Simulation summary

DFT (PBE) run on A7 antimony, +2% biaxial strain in the (10-10) plane finished: strain-induced change in total energy = 4.615 meV atom⁻¹, direction-averaged in-plane stress σip (positive for tension) = 1.098 GPa
DFT (PBEsol) run on K2AuP (space group Cmcm) finished: mean atomic volume = 27.3 Å³ per atom; vs expt.: volume 27.90 Å³/atom (diffraction)
DFT (PBEsol) run on wurtzite MgSe (space group P63mc), -2% biaxial strain in the (0001) plane finished: lattice strain perpendicular to the (0001) planes = 1.991 %
DFT (PBEsol) run on wurtzite ZnO (space group P63mc) finished: elastic stiffness coefficient c33 = 215.9 GPa, elastic stiffness coefficient c44 = 36.05 GPa, Poisson's ratio (Hill) = 0.372, vL (polycrystal) = 5.922 km s⁻¹, speed of sound (shear waves, polycrystal) = 2.675 km s⁻¹, elastic Debye temperature θD = 393.8 K; vs expt.: C33 210.9 GPa (single crystal), C44 42.5 GPa (at room temperature, on a single crystal), Poisson's ratio 0.36 (polycrystal, 298 K), longitudinal speed of sound 5.96 km/s (Voigt-Reuss-Hill average of measured elastic constants), transverse speed of sound 2.945 km/s (300 K), Debye temperature 419 K (298 K, from elastic constants, sound velocities)
r2SCAN meta-GGA run on D022 HfAl3 (space group I4/mmm) finished: mean atomic volume = 17.0 Å³ per atom
GW (G0W0@PBE) run on AlSb (space group F-43m), -1.5% uniaxial strain along [001] finished: theoretical band gap = 1.55 eV; vs expt.: unstrained AlSb (zincblende, F-43m): band gap 1.58 eV (300 K)
r2SCAN meta-GGA run on antiperovskite Ca3NSb, -3% biaxial strain in the (111) plane finished: electron band mass = 0.19 m0
DFT (PBE) run on AlScN2 (space group P4/mmm, no. 123), +2.4% uniaxial strain along [110] finished: electron band mass = 0.25 m0
r2SCAN meta-GGA run on HfWMoC3 (space group P3m1) finished: mean atomic volume = 11.0 Å³ per atom
GLLB-SC run on MgZn2O3 (space group I-4m2), +4.5% uniaxial strain along [001] finished: electron band mass = 0.32 m0
HSE06@PBE run on InPS4 (space group I-4, no. 82) finished: theoretical min. direct gap = 3.523 eV; vs expt.: band gap 3.44 eV
PET-OMat-S (machine-learned potential) run on VInNAs (space group R3m, no. 160) finished: G_VRH = 8.68 GPa, isotropic Young's modulus in the Voigt–Reuss–Hill (VRH) scheme = 24.31 GPa, elastic stiffness coefficient c11 = 72.70 GPa, elastic stiffness coefficient c12 = 32.86 GPa, elastic stiffness coefficient c13 = 17.43 GPa, elastic stiffness coefficient c33 = 82.64 GPa
DFT (PBE) run on AlTi2N (space group P6_3/mmc, no. 194), +0.5% biaxial strain in the (0001) plane finished: mean density of states in a window of roughly ±0.2 eV centred on EF = 0.479 states/eV per atom, strain-induced change in total energy = 0.562 meV atom⁻¹, direction-averaged in-plane stress σip (positive for tension) = 1.597 GPa
PET-OMAD-S (machine-learned potential) run on PbSn3Se4 (space group Pm-3m, no. 221) finished: G_VRH = 21.84 GPa, isotropic Young's modulus in the Voigt–Reuss–Hill (VRH) scheme = 56.97 GPa, maximum zone-centre phonon frequency ω_max of the modelled cell = 101.3 1/cm, ΔH_mix relative to PbSe (Fm-3m) and SnSe (Fm-3m) = 3.383 meV atom⁻¹, Poisson's ratio (Hill) = 0.304, vL (polycrystal) = 3.380 km s⁻¹
DFT (PBEsol) run on zinc selenide finished: G_VRH = 29.07 GPa, isotropic Young's modulus in the Voigt–Reuss–Hill (VRH) scheme = 75.97 GPa, elastic stiffness coefficient c11 = 89.87 GPa, elastic stiffness coefficient c12 = 53.30 GPa, elastic stiffness coefficient c44 = 39.67 GPa, Poisson's ratio (Hill) = 0.307; vs expt.: shear modulus 29.1 GPa, Young's modulus 70.3 GPa (polycrystal, CVD), C11 80.7 GPa (zincblende, 298 K), C12 48.8 GPa (298 K), C44 44.1 GPa (cubic ZnS structure), Poisson's ratio 0.28 (polycrystal, CVD)
DFT (PBE) run on barium carbonate (space group R3m, no. 160), +3% uniaxial strain along [0001] (remark: doubtful) finished: hole effective mass mh* harmonically averaged over directions = 2.401 m0
r2SCAN meta-GGA run on NbGa3 (space group I4/mmm), +1.5% biaxial strain in the (001) plane, other dimensions held finished: mean density of states in a window of roughly ±0.2 eV centred on EF = 0.140 states/eV per atom, unscreened plasma energy averaged over polarisation directions = 2.104 eV, Drude ħω_p (c-axis component) = 2.158 eV, product of resistivity and electron mean free path, averaged over directions = 52.29 10⁻¹⁶ Ω m², basal-plane resistivity scaling figure of merit (ρ0λ) = 58.69 10⁻¹⁶ Ω m², ρ0λ along c = 42.93 10⁻¹⁶ Ω m²
DFT (PBEsol) run on LiF (space group Fm-3m) (remark: without LO-TO splitting) finished: highest phonon wavenumber at q = 0 (without LO–TO splitting) = 310 1/cm; vs expt.: highest zone-centre phonon 305.2 cm⁻¹
GLLB-SC run on akimotoite (magnesium metasilicate) (space group R-3, no. 148), at 9 GPa finished: electron band mass = 0.45 m0
PET-OMAD-S (machine-learned potential) run on L12 SnPd3 finished: G_VRH = 63.55 GPa, isotropic Young's modulus in the Voigt–Reuss–Hill (VRH) scheme = 169.4 GPa, elastic stiffness coefficient c11 = 235.3 GPa, elastic stiffness coefficient c12 = 136.1 GPa, elastic stiffness coefficient c44 = 75.03 GPa, Poisson's ratio (Hill) = 0.333
PBEsol on HSE06 bands with spin–orbit coupling run on rock-salt BaS (space group Fm-3m), -2.4% biaxial strain in the (110) plane finished: mean mobility of electrons over crystal directions at room temperature = 44.23 cm²/(V s), average electron mobility μe parallel to the strain plane at room temperature = 43.71 cm²/(V s), electron mobility μ⊥ (perpendicular to the strained plane, T = 300 K) = 45.27 cm²/(V s)
PBE+D3 run on BP (space group P63/mmc) finished: mean atomic volume = 10.1 Å³ per atom; vs expt.: BP (F-43m): volume 11.77 Å³/atom (diffraction)
WC run on NaCl-type silver chloride, started as P21/m finished: theoretical band gap = 0.70 eV; vs expt.: band gap 3.2 eV (rock-salt, 300 K, indirect)
DFT (PBEsol) run on β-lithium aluminide (space group Fd-3m, no. 227), +1.5% uniaxial strain along [111] finished: mean density of states in a window of roughly ±0.2 eV centred on EF = 0.181 states/eV per atom, mean magnitude of the group velocity on the Fermi surface = 5.557 10⁵ m/s, unscreened plasma energy averaged over polarisation directions = 3.013 eV, Drude ħω_p (c-axis component) = 3.408 eV, product of resistivity and electron mean free path, averaged over directions = 32.39 10⁻¹⁶ Ω m², basal-plane resistivity scaling figure of merit (ρ0λ) = 37.73 10⁻¹⁶ Ω m²